First-principles data

trigonal Fe₃Co₂Pd (P-3m1) | MACE-MPA-0 (machine-learned potential) | V/N 13 Å^3/atom
Co3Ag (Imm2), +3% shear strain between [001] and [010] | PBEsol | net magnetic moment μ 1.2 μB per atom
monoclinic ordered MoSe₁.₂₅Te₀.₇₅ (Pm) | r²SCAN+D3(BJ)-ATM | V/N 23 Å^3/atom
tetragonal BaCo₂Bi₂O (P4/mmm) | PBE | net magnetic moment μ 0.6 μB per atom
tetragonal manganese monoxide (MnO) (I-4m2) | PBE | net magnetic moment μ 0.0 μB per atom
cubic La₂ScGaO₆ (Fm-3m), at 20 GPa | r2SCAN | calculated lowest direct bandgap 3.855 eV
rhombohedral PbSc₂B₂O₇ (R32), +2% uniaxial strain along [0001] | PBE | strain energy 1.319 meV per atom | σ_uniaxial (tensile > 0) 1.305 GPa
orthorhombic HfPtSi (Pnma), +2% biaxial strain in the (001) plane | HSEsol | calculated E_g 0.0 eV
titania-II (Pbcn) | GFN1-xTB (tight binding) | calculated E_g 2.0 eV [measured: TiO2 (Pbcn): band gap = 3.18 eV (powder, nanostructure, valence-loss EELS and UV-VIS diffuse reflectance)]
cubic titanium monosilicide (TiSi) (Fm-3m) | PBE (remark: without LO-TO splitting) | highest Γ-point phonon frequency 395 1/cm
tetragonal Ba₂HfMnO₆ (P4/mmm) | PBE (remark: not the ground state) | V/N 13 Å^3/atom
carbon (C), freestanding sheet, +4% uniaxial strain in its plane, at right angles to a shortest lattice vector, other dimensions held | GFN1-xTB (tight binding) | strain energy 45.71 meV per atom | σ_2D (uniaxial, tensile positive) 13.50 N/m